Simulation summary

- rhombohedral germanium monoselenide [R3m, rhombohedral], (11-20) surface plane, 21.5 Å film: GGA-PBEsol conduction band minimum below the vacuum level 4.3 eV; vs measured: GeSe (Pnma): electron affinity = 4.27 eV (ionisation energy less the band gap)
- AsGa<sub>3</sub>Sb<sub>2</sub> [P3m1, trigonal]: GGA-PBEsol calculated electronic band gap 0.0 eV
- 9R-ZnS [R3m], (11-20) surface, 5.6 Å film: GGA-PBE (remark: doubtful: it includes the strain energy of another functional's geometry) surface energy per unit area 0.4 J/m2
- CWZr [P3m1, trigonal], (11-20) surface plane, 7.8 Å film: DFT-LDA (remark: doubtful: it includes the strain energy of another functional's geometry) surface energy per unit area 3.0 J/m2
- Ga4Se3S [Cm], sheet, 1 layer: DFT-LDA cleaving energy 0.2 J/m2
- Ge<sub>2</sub>SSe [P2<sub>1</sub>/m, monoclinic], 2D sheet, 2 layers: DFT-LDA IP 4.9 eV; vs measured: Ge2SSe (alloy, Pnma): ionisation energy = 5.6 eV (XPS)
- BiSbSeTe<sub>2</sub> [Pm, monoclinic]: r2SCAN+D3(BJ) electron effective mass m* 0.17 m₀
- NiPd [P4mm, tetragonal]: GGA-PBEsol average DOS within approximately ±0.4 eV of the Fermi level 1.469 states/eV per atom, largest on-site spin moment 0.787 Bohr magnetons